Ba₃ZrPb₂O₉ in P-3m1; r2SCAN+rVV10 (remark: doubtful: it includes the strain energy of another functional's geometry); E_f: -2.57 eV atom⁻¹
SnSe in P6₃/mmc; DFT (LDA); E_f: -0.31 eV atom⁻¹; vs observed: SnSe (Pnma): formation enthalpy = -89.96 kJ/mol
NaCl in P63/mmc, started as wurtzite; PBE+D2; E_f: -1.93 eV atom⁻¹; vs observed: NaCl (phase not stated): formation enthalpy = -411 kJ/mol (standard enthalpy)
FeCoPd₂ in Cmmm; PET-OMat-S (machine-learned potential); E_f: -0.01 eV atom⁻¹
Ca₄Mg₇Zn in Amm2; MACE-MPA-0 (machine-learned potential); E_f: -0.13 eV atom⁻¹
MgHgS2 in P4/mmm; DFT-r2SCAN; E_f: -0.83 eV atom⁻¹
CdZnO₂ in Pmc2₁; DFT-PBEsol; E_f: -1.25 eV atom⁻¹
B₂NP in P3m1; DFT (LDA); E_f: -0.42 eV atom⁻¹
ZnCdNb₂O₇ in Imma; DFT-r2SCAN; E_f: -2.30 eV atom⁻¹
HfWGeSiO8 in P-1; DFT-r2SCAN; E_f: -2.56 eV atom⁻¹
Sr₂SnGeF₈ in P4mm; DFT (LDA) (remark: doubtful: it includes the strain energy of another functional's geometry); E_f: -3.28 eV atom⁻¹
Mn₃Co in P4/mmm; DFT-r2SCAN (remark: doubtful: it includes the strain energy of another functional's geometry); E_f: 0.23 eV atom⁻¹
TiVGe₄ in F222; DFT-r2SCAN; E_f: -0.24 eV atom⁻¹
CuSe in P63mc; PET-OMat-S (machine-learned potential) (remark: doubtful: it includes the strain energy of another functional's geometry); E_f: -0.11 eV atom⁻¹; vs observed: CuSe (P63/mmc): formation enthalpy = -39.5 kJ/mol (298 K)
SnGeSi₄ in P3m1; DFT-r2SCAN; E_f: 0.11 eV atom⁻¹
BaCaZr₂O₆ in Amm2; DFT-PBE; E_f: -3.24 eV atom⁻¹